{"compound": "fluorite-type AuGa2", "measured": "volume 18.57 Å³/atom (diffraction)", "method": "r²SCAN", "V/N [Å3/atom]": 19}
{"compound": "D019 MoRh3", "measured": "volume 14.02 Å³/atom (diffraction)", "method": "r²SCAN", "V/N [Å3/atom]": 14}
{"compound": "B2 PdCu", "system": "+1.2% equibiaxial strain in (001)", "measured": "unstrained PdCu (Pm-3m): volume 13.34 Å³/atom (diffraction)", "method": "SevenNet-0 (machine-learned potential)", "V/N [Å3/atom]": 14}
{"compound": "Na3OCl", "space_group": "Pm-3m", "measured": "volume 18.18 Å³/atom (diffraction)", "method": "PET-MAD-S 1.6 (machine-learned potential)", "V/N [Å3/atom]": 18}
{"compound": "rock-salt lanthanum monophosphide", "space_group": "Fm-3m, no. 225", "system": "external pressure of 8 GPa", "measured": "LaP (Fm-3m) at ambient pressure: volume 27.18 Å³/atom (diffraction)", "method": "LDA", "V/N [Å3/atom]": 24}
{"compound": "hcp hafnium metal", "measured": "volume 22.38 Å³/atom (diffraction)", "method": "PBE", "V/N [Å3/atom]": 22}
{"compound": "rock-salt zinc monoxide", "space_group": "Fm-3m, no. 225", "measured": "ZnO (P63mc): volume 11.80 Å³/atom (diffraction)", "method": "WC", "V/N [Å3/atom]": 10}
{"compound": "YGaN2", "space_group": "P3m1, no. 156", "system": "-2.25% equibiaxial strain in (11-20)", "method": "LDA", "V/N [Å3/atom]": 14}
{"compound": "VAlB", "space_group": "Cmcm, no. 63", "method": "LDA", "V/N [Å3/atom]": 11}
{"compound": "B2 ZrRu", "system": "-3% equibiaxial strain in (001)", "measured": "unstrained ZrRu (Pm-3m): volume 17.16 Å³/atom (diffraction)", "method": "PBEsol", "V/N [Å3/atom]": 16}
{"compound": "aluminium antimonide (AlSb)", "system": "external pressure of 4 GPa", "measured": "AlSb (F-43m) at ambient pressure: volume 28.86 Å³/atom (diffraction)", "method": "PET-OMat-S+D3(BJ) (machine-learned potential)", "V/N [Å3/atom]": 27}
{"compound": "ceria (ceric oxide)", "system": "+2% equibiaxial strain in (001)", "measured": "unstrained CeO2 (Fm-3m): volume 13.19 Å³/atom (295 K, diffraction)", "method": "r²SCAN", "V/N [Å3/atom]": 14}
{"compound": "delafossite AgRhO2", "method": "MACE-MPA-0 (machine-learned potential)", "V/N [Å3/atom]": 13}
{"compound": "magnesium silver antimonide (MgAgSb)", "space_group": "F-43m, no. 216", "measured": "MgAgSb (I-4c2): volume 22.27 Å³/atom (diffraction)", "method": "PBEsol", "V/N [Å3/atom]": 23}
{"compound": "yttrium hypocarbide (Y2C)", "space_group": "R-3m, no. 166", "measured": "volume 22.71 Å³/atom (diffraction)", "method": "PET-OMAD-S (machine-learned potential)", "V/N [Å3/atom]": 22}
{"compound": "InAlP2", "space_group": "P3m1", "method": "PBE", "V/N [Å3/atom]": 24}
{"compound": "elemental lithium (Li)", "space_group": "Im-3m, no. 229", "system": "-0.8% equibiaxial strain in (001)", "measured": "unstrained Li (Im-3m): volume 21.61 Å³/atom (293 K, diffraction)", "method": "r²SCAN", "V/N [Å3/atom]": 21}
{"compound": "titanium(III) nitride (TiN)", "system": "external pressure of 10 GPa", "measured": "TiN (Fm-3m) at ambient pressure: volume 9.49 Å³/atom (diffraction)", "method": "GFN1-xTB (tight binding)", "V/N [Å3/atom]": 9}
{"compound": "magnesium carbodiimide (MgCN2)", "space_group": "R-3m, no. 166", "method": "MACE-MPA-0 (machine-learned potential)", "V/N [Å3/atom]": 12}
{"compound": "CsCl-type RhIn", "space_group": "Pm-3m", "measured": "volume 16.32 Å³/atom (diffraction)", "method": "r²SCAN", "V/N [Å3/atom]": 17}
{"compound": "TaN", "space_group": "P-62m", "measured": "volume 11.34 Å³/atom (diffraction)", "method": "r²SCAN", "V/N [Å3/atom]": 11}
{"compound": "zinc-blende GaP", "space_group": "F-43m", "system": "+0.5% biaxial strain in the (001) plane", "measured": "unstrained GaP (F-43m): volume 20.24 Å³/atom (diffraction)", "method": "LDA", "V/N [Å3/atom]": 20}
{"compound": "lithium fluoride (LiF)", "system": "external pressure of 20 GPa", "measured": "LiF (Fm-3m) at ambient pressure: volume 8.17 Å³/atom (diffraction)", "method": "PET-OMAD-S (machine-learned potential)", "V/N [Å3/atom]": 7}
{"compound": "gallium monoarsenide (GaAs)", "system": "uniaxially strained by -1.5% along [110]", "measured": "unstrained GaAs (F-43m): volume 22.59 Å³/atom (diffraction)", "method": "GFN1-xTB (tight binding)", "V/N [Å3/atom]": 24}